DFT results

According to PBE+U, Li3LuV4O12 in P1 has a net magnetic moment of 0.10 μB per atom.
At the mBJ level, ilmenite-type MnSnO3 in R-3 (+3% biaxial strain parallel to (0001)) shows a net magnetic moment of 0.00 μB per atom.
At the DFT (LDA) level, CaMnSe2 in I4_1/amd shows a net magnetic moment of 0.00 μB per atom.
At the DFT-PBEsol level, Mn3Co6Ga2Sn in P-3m1 (at the lattice parameters of Mn3Co6Ga2Ge) shows a net magnetic moment of 1.09 μB per atom.
At the DFT-PBEsol level, FeCoNi2 in R-3m (-1.5% (0001) biaxial strain, out-of-plane dimension fixed) shows a net magnetic moment of 1.34 μB per atom.
According to DFT-PBE, NiFe in Pm-3m has a net magnetic moment of 1.76 μB per atom. In experiments on Fe0.5Ni0.5 (alloy, Fm-3m), the saturation moment per atom is 1.69 μB (experimental value quoted from Swartzendruber et al.).
According to DFT-PBE, MnFe2Pd4Ni5 in Pmm2 (-2% biaxial strain parallel to (001)) has a net magnetic moment of 1.19 μB per atom.
According to LAK, MnPdCoPt5 in Pmm2 has a net magnetic moment of 0.96 μB per atom.